[DFT-LDA] nickel tungstate (NiWO4) [Cmmm], ↑↓↑↓ spin stacking of (110) planes: magnetic moment = 0.00 μB/atom
[HSE06+D3(BJ)] As2Se3, sheet: computed band gap = 1.28 eV
[GGA-PBE] W2TeO9 [Cmmm], +4.5% shear strain between [100] and [001]: computed E_g (direct) = 1.380 eV
[GGA-PBEsol] titanium oxide Ti3O [P312], (0001)-plane biaxial strain: +1%: volume per atom = 13.4 Å3/atom; vs lab value: unstrained Ti3O (P-31c): volume = 13.72 Å³/atom (diffraction)
[GGA-PBEsol] Ge5 Si1 [P3m1], at p = 0.5 GPa (remark: without LO-TO splitting): maximum zone-center phonon frequency (no LO-TO splitting) = 395 1/cm
[SevenNet-0 (machine-learned potential)] vanadium chromium molybdenum nitride VCr2MoN4 [Pmm2]: volume per atom = 9.1 Å3/atom
[PET-OMat-S (machine-learned potential)] calcium disilicide (CaSi2) [P4332], using the SrSi2 cell parameters: polycrystalline longitudinal sound velocity = 5.246 km s⁻¹, aggregate shear-wave velocity V_S = 2.544 km s⁻¹, Debye temperature derived from elastic moduli = 297.1 K
[GGA-PBEsol] Br5 I1 Rb2 Sn1 Sr1 [Pmmm], at p = 1 GPa: longest Rb bond length in the first coordination shell = 4.272 angstrom, ΔV/V = -4.583 %
[DFT-LDA] cadmium copper sulfide CdCu3S4 [P4mm]: volume per atom = 18.3 Å3/atom
[SevenNet-0 (machine-learned potential)] aluminum antimonide (AlSb): ΔE relative to the B1 phase = -174.6 meV atom⁻¹
[HSE06@PBE] cadmium zinc oxide CdZn5O6 [P3m1]: computed E_g (direct) = 1.718 eV
[GGA-PBEsol] gallium aluminum oxide Ga3AlO6 [R-3]: theoretical density = 5.836 g/cc, mean NN distance = 1.906 angstrom, unit-cell parameter a = 4.948 angstrom, unit-cell parameter c = 26.75 angstrom
[GGA-PBEsol] zirconium palladium silicide ZrPdSi2 [Pmn21], using the ZrNiSi2 cell parameters: N(E) within ~0.2 eV of E_F = 0.253 states/eV per atom
[GGA-PBE] Ge1 O4 Si1 [Cm], (100)-plane biaxial strain: -3%: average electron effective mass = 0.65 m_0
[GGA-PBEsol] C1 Hf4 N3 [Cmmm]: N(E) within ~0.2 eV of E_F = 0.242 states/eV per atom
[vdW-DF-C09] bismuth monoselenide (BiSe) [P21/c]: N(E) within ~0.2 eV of E_F = 0.377 states/eV per atom, total energy with respect to the P-3m1 structure = 146.7 meV atom⁻¹